Sc2MoO6 (I-42m) by DFT-r2SCAN -> C33 264.0 GPa, C44 54.11 GPa, VRH Poisson's ratio 0.339, polycrystalline longitudinal sound velocity 7.422 km/s, transverse wave speed cT in a polycrystalline solid 3.665 km/s, Debye temperature ΘD from the average sound velocity 532.0 K
AuCu3-type YPt3 by DFT-PBEsol (remark: without LO-TO splitting) -> highest optical phonon frequency at Γ 204 cm⁻¹
BiAs7Te12 (Pm) by r2SCAN+D3(BJ) -> density 5.979 g/cm^3, mean NN distance 2.731 Å, lattice parameter a 10.84 Å, b lattice parameter 4.024 Å, unit-cell edge length c 14.42 Å, conventional unit cell angle β 90.21 °
rhombohedral Ru2Ge3 (R-3c), +0.5% biaxial strain in the (10-10) plane by DFT-PBEsol -> V/N 16.8 Å3/atom [experimental value: unstrained Ru2Ge3 (Pbcn): volume = 14.68 Å³/atom (diffraction)]
tetragonal CaAuZn2Ga (I4mm), on the lattice of SrAuZn2Ga by rSCAN -> DOS within ~0.2 eV of EF 0.447 states/eV per atom
tetragonal ordered PbS0.5Te0.5 (P4/mmm) by DFT-PBEsol -> calculated band gap 0.00 eV
triclinic Ta2O5 (P-1) by DFT (LDA) -> electron band mass 0.83 mₑ
hexagonal SbCl5 (P63/mmc), at 0.5 GPa by HSE06+D3 -> calculated band gap 3.05 eV
trigonal Ba3N2 (P-3m1) by DFT-HSE06 -> DOS within ~0.2 eV of EF 0.492 states/eV per atom
trigonal BaMgAg2V2O8 (P-3), -0.8% uniaxial strain along [0001] by PBE0 -> calculated lowest direct band-gap energy E_dir 5.419 eV
rhombohedral AgMnTe2 (R3m) by BLYP (remark: not the ground state) -> DOS within ~0.2 eV of EF 0.474 states/eV per atom, average vF 3.811 10⁵ m/s, spin polarization ratio near the Fermi energy 54.32 %, max. atomic spin moment ms 3.933 μ_B
tetragonal SmCoSi (P4/nmm) by DFT-PBEsol -> enthalpy of formation -0.68 eV atom⁻¹
tetragonal SnZnSe2 (P4/mmm) by PET-OMAD-S (machine-learned potential) -> shear modulus (VRH average) 25.67 GPa, Hill-averaged Young's modulus 67.68 GPa, C11 93.63 GPa, C12 58.32 GPa, C13 33.36 GPa, C33 121.5 GPa
cubic Pd7Cd (Fm-3m) by r2SCAN+D3(BJ) -> V/N 15.1 Å3/atom
Y3CoZn2 (P4/mmm) by AM05 (remark: doubtful: the average over energy may be far from the value at the Fermi level itself, and can even change the other way) -> DOS within ~0.2 eV of EF 0.813 states/eV per atom
trigonal SrSn2Te3 (P-3m1) by DFT (LDA) -> C13 37.20 GPa, C33 70.60 GPa, C44 44.79 GPa, VRH Poisson's ratio 0.257, polycrystalline longitudinal sound velocity 3.717 km/s, transverse wave speed cT in a polycrystalline solid 2.125 km/s
orthorhombic Zr2Ag2Tl3Sn (Fmmm) by SevenNet-0 (machine-learned potential) -> enthalpy of formation -0.03 eV atom⁻¹
orthorhombic Ir2Pd2CoNi3Si4 (Amm2) by DFT-PBEsol -> DOS within ~0.4 eV of EF 0.554 states/eV per atom, ΔE vs. Fmm2 order 4.136 meV/atom
rhombohedral Nb3Cr3Ge2 (R32) by PET-OMat-S (machine-learned potential) -> C44 79.83 GPa, VRH Poisson's ratio 0.318, polycrystalline longitudinal sound velocity 5.925 km/s, transverse wave speed cT in a polycrystalline solid 3.060 km/s, Debye temperature ΘD from the average sound velocity 416.1 K
orthorhombic CoPt2 (Immm), spins up-down-up-down by DFT-PBEsol -> DOS within ~0.4 eV of EF 1.337 states/eV per atom, max. atomic spin moment ms 1.829 μ_B, ΔE with respect to the parallel-spin start 63.67 meV per Co atom
triclinic MgAg2GeSe4 (P1) by PET-MAD-S 1.6 (machine-learned potential) -> transverse wave speed cT in a polycrystalline solid 1.626 km/s, Debye temperature ΘD from the average sound velocity 184.4 K
rhombohedral YScAl2N4 (R3m) by DFT-PBEsol -> enthalpy of formation -1.51 eV atom⁻¹
Li14P2N6O3 (P-3) by DFT-PBEsol -> calculated band gap 3.77 eV
tetragonal Co2B (I4/mcm) by HSE12s (remark: doubtful: the cell isn't fully relaxed) -> V/N 9.3 Å3/atom [experimental value: volume = 8.85 Å³/atom (diffraction)]
cubic Rb2TaBr6 (Fm-3m) by PET-MAD-S 1.6 (machine-learned potential) -> min. optical phonon freq. at Γ (imag. as negative) 11.99 cm⁻¹
monoclinic Rh3Ni7 (C2/m), +2% biaxial strain in the (100) plane, other dimensions held by DFT-PBEsol -> DOS within ~0.2 eV of EF 1.681 states/eV per atom, spin polarization ratio near the Fermi energy -40.80 %, max. atomic spin moment ms 0.718 μ_B, E_strain 13.81 meV/atom, ⟨σ∥⟩ (tension positive) 9.756 GPa
InGaS3 (Cmc21), +2.4% biaxial strain in the (010) plane by r2SCAN+rVV10 -> calculated band gap 1.89 eV [experimental value: unstrained InGaS3 (P61): band gap = 2.73 eV (imaging spectroscopic ellipsometry)]
tetragonal Mn2Cu9Sb (P4/mmm), at 3 GPa by DFT-r2SCAN -> net magnetic moment μ 0.75 Bohr magnetons per atom
Ru4Co2PtNi (Amm2) by DFT-HSE06 (remark: doubtful: the cell isn't fully relaxed) -> enthalpy of formation 0.05 eV atom⁻¹
Cd2BiPO6 (Cmc21) by DFT-r2SCAN (remark: doubtful: two programs disagree under PBEsol) -> hole conductivity effective mass (directional harmonic mean) 3.509 mₑ
monoclinic ScIn2AlGaN5 (Cm) by PET-OMat-S (machine-learned potential) -> V/N 13.7 Å3/atom
γ-InSe, +2% uniaxial strain along [1-100], other dimensions held by r2SCAN+D3(BJ) -> E_strain 2.478 meV/atom, uniaxial stress (+ tensile, − compressive) 1.377 GPa